Simulation summary

Q: What does HSE give for Al3In3P2N3Sb (Pmm2) (-0.5% biaxial strain in the (100) plane)?
A: The density of states within about 0.4 eV of the Fermi level is 0.164 states/eV per atom.

Q: What does GGA-PBEsol give for Bi3Sb2S2 (No. 12)?
A: The volume is 30 Å³ per atom.

Task: estimate the r2SCAN+SOC result for GdAu2Li (No. 225).
Answer: density of states within about 0.2 eV of the Fermi level 0.560 states/eV per atom, largest spin moment on one atom 6.858 μB and largest orbital moment on one atom, in size 0.008 μB

Task: estimate the HSE result for Mg3MoN3 (Cmcm) (+1.6% biaxial strain in the (001) plane).
Answer: calculated band gap 0.0 eV

Task: estimate the MACE-MPA-0 (machine-learned potential) result for ZrNbMo2N4 (No. 164).
Answer: shear modulus (Hill average) 71.77 GPa, Young's modulus (Hill average) 198.6 GPa, elastic constant C11 406.3 GPa, elastic constant C12 205.1 GPa, elastic constant C13 222.3 GPa and elastic constant C33 460.1 GPa

Q: What does r2SCAN+SOC give for LaZn5 (No. 216)?
A: The density of states within about 0.2 eV of the Fermi level is 0.399 states/eV per atom.

Q: What does r²SCAN give for BaVO3 (No. 65)?
A: The density of states within about 0.4 eV of the Fermi level is 0.394 states/eV per atom, the shear modulus (Hill average) is 120.8 GPa, the Young's modulus (Hill average) is 299.4 GPa, the Poisson's ratio (Hill average) is 0.239, the longitudinal speed of sound in a polycrystal is 7.364 km/s and the transverse speed of sound in a polycrystal is 4.311 km/s.

Task: estimate the r²SCAN result for Pd9Pb2Ge (P-3m1).
Answer: calculated band gap 0.0 eV

Q: What does r2SCAN+D3(BJ) give for C6BrCl2N3O6 (No. 5) (under 1.5 GPa pressure) (remark: doubtful)?
A: The electron effective mass is 6.27 electron masses.

Q: What does PET-OMat-S (machine-learned potential) give for Sr2FeMoSe6 (No. 225)?
A: The formation energy is -0.7 eV per atom.

Q: What does MACE-MPA-0 (machine-learned potential) give for V2CrFe (No. 225) (in the unit cell of V2MoFe)?
A: The shear modulus (Hill average) is 79.00 GPa, the Young's modulus (Hill average) is 198.8 GPa, the elastic constant C11 is 260.8 GPa, the elastic constant C12 is 74.91 GPa, the elastic constant C44 is 70.86 GPa and the Poisson's ratio (Hill average) is 0.258.

Task: estimate the r2SCAN-L result for CdI2-type germanium disulphide (remark: doubtful: it includes the strain energy of another functional's geometry).
Answer: formation energy -0.3 eV per atom
As measured, GeS2 (phase not stated) has a formation enthalpy of -125.4 kJ/mol (298 K).

Task: estimate the GAM result for Pt5Se9Te (Cm) (-3.6% uniaxial strain along [001]).
Answer: calculated band gap 0.0 eV

Q: What does r²SCAN give for Hf3TaS2Te5Se (No. 6) (-3% biaxial strain parallel to (010))?
A: The density of states within about 0.4 eV of the Fermi level is 0.355 states/eV per atom.

Q: What does r²SCAN give for ordered Mg0.4Hg0.4Zn0.2Te (No. 160) (R3m ordering, 0% unlike pairs)?
A: The volume is 33 Å³ per atom.

Q: What does r²SCAN give for Au2Cu (Fmmm) (I4mm order) (remark: doubtful: two programs disagree under PBEsol)?
A: The reflectance at 589 nm is 67.02 %, the refractive index at 589 nm is 1.129 and the refractive index at 193 nm is 1.375.

Task: estimate the HSE result for CaSiS3 (Pm-3m).
Answer: calculated band gap 0.0 eV

Q: What does DFT-LDA give for oxovanadium(V) phosphate (VPO5) (No. 129) (remark: doubtful: it relaxed to a cell whose proportions differ from the given one's by over 8%)?
A: The volume is 11 Å³ per atom.
When VPO5 (Pnma) is measured, the volume is 11.87 Å³/atom (diffraction).

Task: estimate the GGA-PBEsol result for BAl3SbAs3 (No. 156).
Answer: density of states within about 0.2 eV of the Fermi level 0.120 states/eV per atom, shear modulus (Hill average) 34.67 GPa, Young's modulus (Hill average) 89.43 GPa, elastic constant C11 110.4 GPa, elastic constant C12 48.57 GPa and elastic constant C13 38.64 GPa

Task: estimate the HSE result for AgCd2AlSe4 (No. 1) (P1 ordering, 58% unlike pairs).
Answer: density 5.205 g/cm³, mean distance to the nearest neighbour 2.484 Å, lattice constant a 8.121 Å, lattice constant b 8.142 Å and lattice constant c 8.446 Å

Q: What does TPSS give for Y2Pt (No. 62)?
A: The density of states within about 0.4 eV of the Fermi level is 0.947 states/eV per atom.

Q: What does r²SCAN give for CoNiGeSi (No. 6) (+0.5% biaxial strain parallel to (001))?
A: The volume is 12 Å³ per atom.

Q: What does r²SCAN give for GeSe2 (P41212)?
A: The electron effective mass is 0.57 electron masses.

Task: estimate the r2SCAN+D3(BJ) result for NbMoSe4 (No. 164).
Answer: volume 21 Å³ per atom